formula & space group & method & volume [Å3/atom] & experiment \\
\hline
rock-salt gallium phosphide & Fm-3m & GFN1-xTB (tight binding) & 19 & GaP (F-43m): volume 20.24 Å³/atom (diffraction) \\